Ti6AuAs2 in P-62m / SCAN+rVV10 / volume 16 Å³ per atom
Sr2PdAg in R3m / vdW-DF-cx / formation enthalpy -0.3 eV/atom
Mg4SnSiO8 in F-43m / HSE06 / theoretical smallest direct gap 5.053 eV
Ga2Al4P3Bi3 in P-4m2 / PET-MAD-S 1.6+D3(BJ) (machine-learned potential) / formation enthalpy -0.2 eV/atom
LuSbI6 in C2, +2% (001) biaxial strain / r²SCAN+D3(BJ) / strain energy E_s 3.239 meV atom⁻¹ / average in-plane stress (tensile positive) 0.595 GPa
LaAlSe2 in P2_1/m / r2SCAN / volume 25 Å³ per atom
RbCsSe in P4/nmm / PET-OMat-S (machine-learned potential) / volume 46 Å³ per atom
In2Al2As3P in Amm2 / r2SCAN / crystallographic density D_x 4.509 g/cc / average nearest-neighbor distance 2.477 Å / unit cell dimension a 4.129 Å / b lattice parameter 8.231 Å / lattice parameter c 11.69 Å / average distance from the P site to its 4 nearest neighbors 2.490 Å
V6Zn2C in I4/mmm / r2SCAN / formation enthalpy -0.2 eV/atom
SnHfSiGeO7 in P1 / r²SCAN+D3(BJ)-ATM / static k value 20
Cu3As in P6_322 / MACE-MPA-0 (machine-learned potential) / volume 15 Å³ per atom [measured: Cu3As (P-3c1): volume = 13.48 Å³/atom (diffraction)]
BaRuAs2 in R-3m / optB88-vdW / formation enthalpy -0.6 eV/atom
CaZnP in C2/m, [010] axis strained uniaxially by +3% / LDA / strain energy E_s 3.838 meV atom⁻¹ / longitudinal stress in uniaxial tension (+) or compression (−) 2.065 GPa
α-As2Te3, uniaxial ε_[001] = -4.5%, ε_⊥ = 0 / r²SCAN+D3(BJ)+SOC / strain energy E_s 9.020 meV atom⁻¹ / longitudinal stress in uniaxial tension (+) or compression (−) -2.311 GPa
Y2RhSi in Amm2 / HSE06 / volume 22 Å³ per atom
Mg2HgZn5Te8 in P3m1 / PET-OMat-S+D3(BJ) (machine-learned potential) / formation enthalpy -0.4 eV/atom
Rb2TlInO4 in P2/m, +2% (010) biaxial strain / r2SCAN (remark: without LO-TO splitting) / top zone-centre optical mode 456 cm^-1
ordered Ba0.25Ca0.75Te in P4/mmm / SevenNet-l3i5+D3(BJ) (machine-learned potential) / lowest ω_opt(Γ) (< 0 if imaginary) 30.08 cm^-1
TaS2H in R3m / GW (G0W0 from HSE06) / theoretical smallest direct gap 3.354 eV
Ag2ScInS4 in I-4, shear strain of +3.6% between the [001] and [100] directions / PET-MAD-S 1.6 (machine-learned potential) / strain energy E_s 1.521 meV atom⁻¹ / shear stress σ_s 0.525 GPa
BeZnSe2 in P3m1, [0001] axis strained uniaxially by -4.5% / PET-MAD-S 1.6 (machine-learned potential) / strain energy E_s 18.57 meV atom⁻¹ / longitudinal stress in uniaxial tension (+) or compression (−) -6.606 GPa
YPtSn in P6_3mc / LDA / N(E) within ~0.2 eV of E_F 0.605 states/eV per atom
Ag2CaCl4 in C2/m / r²SCAN+D3(BJ) / electron effective mass 0.45 m_e
Pb3CdSn2Te6 in Amm2 / MACE-MPA-0 (machine-learned potential) / formation enthalpy -0.4 eV/atom